DFT results

- ordered Na0.5Li0.5YSe2 [C2/m]: AM05 calculated width of the largest electronic gap close to EF 1.702 eV, calculated HOMO-LUMO gap 1.702 eV
- Al3B5N8 [Cm]: DFT-PBE calculated width of the largest electronic gap close to EF 3.176 eV, calculated HOMO-LUMO gap 3.176 eV
- PbCdI4 [P3m1], Au_Cd center, 1 out of 4: PBE+rVV10L calculated width of the largest electronic gap close to EF 1.163 eV, calculated HOMO-LUMO gap 0.105 eV
- HfO2 [P4_2/nmc]: HSE06@PBE calculated width of the largest electronic gap close to EF 6.460 eV, calculated HOMO-LUMO gap 6.460 eV [measured: HfO2 (phase not stated): band gap 5.5 eV (approximate)]
- Li3N [P6/mmm], neutral N vacancy, 32-atom cell: hybrid DFT (HSE06) calculated width of the largest electronic gap close to EF 0.884 eV, calculated HOMO-LUMO gap 0.000 eV [measured: undoped Li3N (P6/mmm): band gap 2.2 eV (300 K)]
- ordered Ge0.5Si0.5C [R3m]: DFT-PBEsol calculated width of the largest electronic gap close to EF 0.281 eV, calculated HOMO-LUMO gap 0.281 eV
- InN: DFT-PBE (remark: doubtful: the k-points may have missed a band edge, or a crossing of bands) calculated width of the largest electronic gap close to EF 0.203 eV [measured: band gap 0.7 eV (photoluminescence)]
- YInN2 [R-3m], O_i (q = 0) center, 28-atom simulation cell: HSE06@PBE calculated width of the largest electronic gap close to EF 2.861 eV, calculated HOMO-LUMO gap 2.861 eV